First-principles data

Compound & Symmetry & Case & measured & Theory & Remark & Result \\
\hline
In2Al3As2Sb3 & Imm2 & - & - & r²SCAN & - & mass density 4.751 g/cm^3; average nearest-neighbour interatomic distance 2.619 Å; unit-cell parameter a 4.338 Å; cell parameter along the b axis 4.338 Å; lattice parameter c 30.68 Å; mean Al-site bond distance (CN = 4) 2.616 Å \\
Na$_3$F$_2$Cl & P$\bar{3}$m1, #164 & - & - & B3LYP & - & theoretical energy gap 5.5 eV \\
CaB2ZrO6 & R-3c & - & - & r²SCAN & without LO-TO splitting & highest phonon wavenumber at q = 0 (without LO–TO splitting) 1243 cm-1 \\
MgNb$_2$O$_6$ & C2/m, #12 & fixed MgV$_2$O$_6$ cell & unstrained MgNb2O6 (Pbcn): optical gap 4.2 eV (single crystal, 15 K, optical absorption edge) & HSE06 & - & theoretical smallest direct gap 5.756 eV \\
GaAl$_2$BSb$_4$ & Pm, #6 & - & - & HSE06 & - & volume 26 Å^3/atom \\
LiFeI4 & I-4 & - & - & PET-OMat-S (machine-learned potential) & not the ground state & lowest optical phonon frequency at Γ (imaginary shown as negative) 22.17 cm-1 \\
ordered KSe$_{0.25}$S$_{0.75}$ & P3m1, #156 & - & - & PBEsol & - & volume 30 Å^3/atom \\
CaRuO$_4$ & I4$_1$/a, #88 & - & - & HSE06 & - & volume 13 Å^3/atom \\
MgCd$_2$Sn & P4/mmm, #123 & - & - & PBEsol & - & lowest optical phonon frequency at Γ (imaginary shown as negative) 62.30 cm-1 \\
Sr2AuBi & Fm-3m & - & - & PBEsol+D3 & - & volume 30 Å^3/atom \\
BiInSb2Te6 & R3m & - & - & rVV10 & - & volume 34 Å^3/atom \\
Zr$_2$PtH$_2$ & I4/mmm, #139 & - & - & SevenNet-0 (machine-learned potential) & - & G$_{VRH}$ 20.90 GPa; Young's modulus (Voigt–Reuss–Hill average) 59.92 GPa; second-order elastic constant C$_{11}$ 150.4 GPa; second-order elastic constant C$_{12}$ 138.8 GPa; second-order elastic constant C$_{13}$ 144.9 GPa; second-order elastic constant C$_{33}$ 253.8 GPa \\
A15 Ta$_3$Au & - & - & - & PET-OMAD-S (machine-learned potential) & - & bulk modulus 195 GPa \\
Zr$_3$S$_2$Se$_4$ & R3, #146 & at a pressure of 1 GPa & - & SevenNet-l3i5+D3(BJ) (machine-learned potential) & without LO-TO splitting & highest phonon wavenumber at q = 0 (without LO–TO splitting) 334 cm-1 \\
HfSi$_2$C$_3$ & P3m1, #156 & - & - & r²SCAN & - & unit-cell parameter a 3.226 Å; lattice parameter c 16.15 Å; mass density 6.177 g/cm^3; average nearest-neighbour interatomic distance 1.946 Å \\
Fe$_2$P$_2$O$_7$ & C2/m, #12 & - & - & PBEsol+DMFT & - & largest long-lived d-shell local moment in the paramagnetic state 3.874 μB; largest instantaneous d-shell magnetic moment 3.891 μB \\
CuInSiTe$_4$ & I$\bar{4}$, #82 & - & - & PBEsol & - & second-order elastic constant C$_{13}$ 26.94 GPa; second-order elastic constant C$_{33}$ 42.02 GPa; second-order elastic constant C$_{44}$ 25.66 GPa; Poisson's ratio ν$_H$ in the Hill approximation 0.275; longitudinal acoustic velocity (polycrystalline average) 3.091 km/s; polycrystalline transverse sound velocity 1.722 km/s \\
TeO2 & P212121 & - & TeO2 (alpha-TeO2 tetragonal, P41212): highest zone-centre phonon 784 cm⁻¹ (single crystal, polarized Raman) & r²SCAN & without LO-TO splitting & highest phonon wavenumber at q = 0 (without LO–TO splitting) 820 cm-1 \\
HgAl$_2$PbBr$_4$ & C2/m, #12 & - & - & HISS+SOC & - & theoretical energy gap 0.0 eV \\
Ta5Mo & Cmmm & - & - & PBEsol & - & volume 17 Å^3/atom \\
ordered Mg$_{0.25}$Zn$_{0.75}$Se & P$\bar{4}$3m, #215 & - & - & LDA & - & CBM effective mass 0.11 m0 \\
SrYAuSTe2 & Cmcm & - & - & PBE0 & - & theoretical smallest direct gap 2.104 eV \\
ordered In$_{0.25}$Ga$_{0.75}$As & Pmm2, #25 & biaxially strained by +1% in the (010) plane & - & HSE06 & - & unit-cell parameter a 4.128 Å; cell parameter along the b axis 8.152 Å; lattice parameter c 5.847 Å; mass density 5.263 g/cm^3; average nearest-neighbour interatomic distance 2.489 Å; shortest As nearest-neighbour distance 2.461 Å \\
KB3S5 & P1 & - & - & HSE06 & - & theoretical energy gap 3.6 eV \\